First-principles data

Within optB88-vdW, delafossite CuRhO₂ (under biaxial strain of +1.6% in the (0001) plane) is found to have a cell volume per atom of 12.4 A^3/atom. In the lab, unstrained CuRhO2 (R-3m) shows a volume of 11.71 Å³/atom (diffraction).

nickeline (NiAs) (P63/mmc) (+0.75% uniaxial strain along [0001]) was studied in optB88-vdW, where its cell volume per atom equals 14.9 A^3/atom. Experiment gives unstrained NiAs (P63/mmc) a volume of 14.07 Å³/atom (diffraction).

Within PET-OMat-S (machine-learned potential), fcc gold is found to have a cell volume per atom of 17.9 A^3/atom. When Au (Fm-3m) is measured, the volume is 16.96 Å³/atom (diffraction).

D022-TiGa₃ was studied in PET-OMat-S (machine-learned potential), where its cell volume per atom equals 15.9 A^3/atom. In experiments on it, the volume is 15.67 Å³/atom (diffraction).

Within DFT-LDA, RhCuAl₂ (Fm3̄m) is found to have a cell volume per atom of 12.8 A^3/atom.

ordered Si₀.₅Sn₀.₅ (P6₃mc) (under biaxial strain of +0.75% in the (0001) plane) was studied in GGA-PBEsol, where its cell volume per atom equals 27.2 A^3/atom.

Within GGA-PBE, LaZn (Pm-3m) (at 6 GPa) is found to have a cell volume per atom of 24.4 A^3/atom. Experiment gives LaZn (Pm-3m) at ambient pressure a volume of 26.37 Å³/atom (diffraction).

Within MACE-MPA-0 (machine-learned potential), SrGa₂ (strontium digallide) (P6/mmm) is found to have a cell volume per atom of 26.1 A^3/atom.

half-Heusler LiInGe (F-43m) was studied in PET-OMAD-S (machine-learned potential), where its cell volume per atom equals 20.7 A^3/atom.

Within DFT-LDA, IrCuAl2 (P-6m2) is found to have a cell volume per atom of 13.5 A^3/atom.

Within DFT-LDA, ZrO₂ (zirconia) (P4₂/nmc) is found to have a cell volume per atom of 10.8 A^3/atom. When it is measured, the volume is 11.13 Å³/atom (diffraction).

Within DFT-LDA, rutile magnesium fluoride (P = 9 GPa) is found to have a cell volume per atom of 9.9 A^3/atom. When MgF2 (P42/mnm) at ambient pressure is measured, the volume is 10.87 Å³/atom (diffraction).

Within GGA-PBEsol, NaCl-type sodium iodide (P = 1 GPa) is found to have a cell volume per atom of 31.1 A^3/atom. When NaI (Fm-3m) at ambient pressure is measured, the volume is 33.90 Å³/atom (diffraction).

Within PET-OMAD-S (machine-learned potential), Be₂AlRh₃ (P3̄m1) is found to have a cell volume per atom of 11.4 A^3/atom.

double perovskite Ba₂CdWO₆ was studied in GGA-PBE, where its cell volume per atom equals 15.2 A^3/atom.

Ca₃MgS₄ (Pm3̄m) was studied in GGA-PBEsol, where its cell volume per atom equals 21.3 A^3/atom.

zinc-blende ZnSe was studied in LAK, where its cell volume per atom equals 23.8 A^3/atom. When it is measured, the volume is 22.55 Å³/atom (diffraction).

Within GGA-PBEsol, In (indium) (I4/mmm) (under biaxial strain of +0.5% in the (110) plane) is found to have a cell volume per atom of 25.7 A^3/atom. As measured, unstrained In (I4/mmm) has a volume of 26.14 Å³/atom (diffraction).

NiAs-type AuSn (under biaxial strain of -1.6% in the (112̄0) plane) was studied in PET-MAD-S 1.6 (machine-learned potential), where its cell volume per atom equals 22.7 A^3/atom. Experimentally, unstrained AuSn (P63/mmc) has a volume of 22.35 Å³/atom (diffraction).

Within r²SCAN, CaPbF₆ (calcium hexafluoroplumbate) (Fm3̄m) is found to have a cell volume per atom of 20.2 A^3/atom.

SrPd₂P₂ (Fmmm) was studied in DFT-LDA, where its cell volume per atom equals 16.8 A^3/atom. Experiment gives SrPd2P2 (I4/mmm) a volume of 17.48 Å³/atom (diffraction).

Within PET-OMAD-S (machine-learned potential), Zr₃Si (Pm3̄m) is found to have a cell volume per atom of 19.0 A^3/atom.

Within r²SCAN, ordered Mg₀.₂₅Zn₀.₇₅ (P6₃/mmc) is found to have a cell volume per atom of 15.5 A^3/atom.

zinc-blende gallium antimonide (F4̄3m) was studied in SevenNet-l3i5+D3(BJ) (machine-learned potential), where its cell volume per atom equals 27.5 A^3/atom.

MgO (magnesium oxide) (Fm3̄m) (P = 12 GPa) was studied in PBE+D3(BJ), where its cell volume per atom equals 8.7 A^3/atom. Experimentally, MgO (Fm-3m) at ambient pressure has a volume of 9.34 Å³/atom (diffraction).

ordered Ge₀.₂₅Si₀.₇₅ (Fmm2) (under uniaxial strain of +1% in the [100] direction) was studied in SCAN, where its cell volume per atom equals 21.9 A^3/atom.

rock-salt lithium fluoride (P = 15 GPa) was studied in PET-OMAD-S (machine-learned potential), where its cell volume per atom equals 6.9 A^3/atom. When LiF (Fm-3m) at ambient pressure is measured, the volume is 8.17 Å³/atom (diffraction).

zinc-blende gallium phosphide (F4̄3m) (P = 2 GPa) was studied in MS2, where its cell volume per atom equals 20.3 A^3/atom. Measurements on GaP (F-43m) at ambient pressure find a volume of 20.24 Å³/atom (diffraction).

Within GGA-PBEsol, SrHgO₂ (R3̄m) (under biaxial strain of -1.5% in the (0001) plane) is found to have a cell volume per atom of 19.4 A^3/atom. In the lab, unstrained SrHgO2 (P3221) shows a volume of 20.14 Å³/atom (diffraction).

Within PET-MAD-S 1.6 (machine-learned potential), beta1-Cu₃Al (Fm3̄m) (P = 5 GPa) is found to have a cell volume per atom of 11.6 A^3/atom.

Within optB88-vdW, delta′-LiAl₃ (Pm3̄m) is found to have a cell volume per atom of 16.8 A^3/atom.

ZnTe (F-43m) was studied in PBEsol+D3(BJ), where its cell volume per atom equals 26.8 A^3/atom. When it is measured, the volume is 28.22 Å³/atom (diffraction).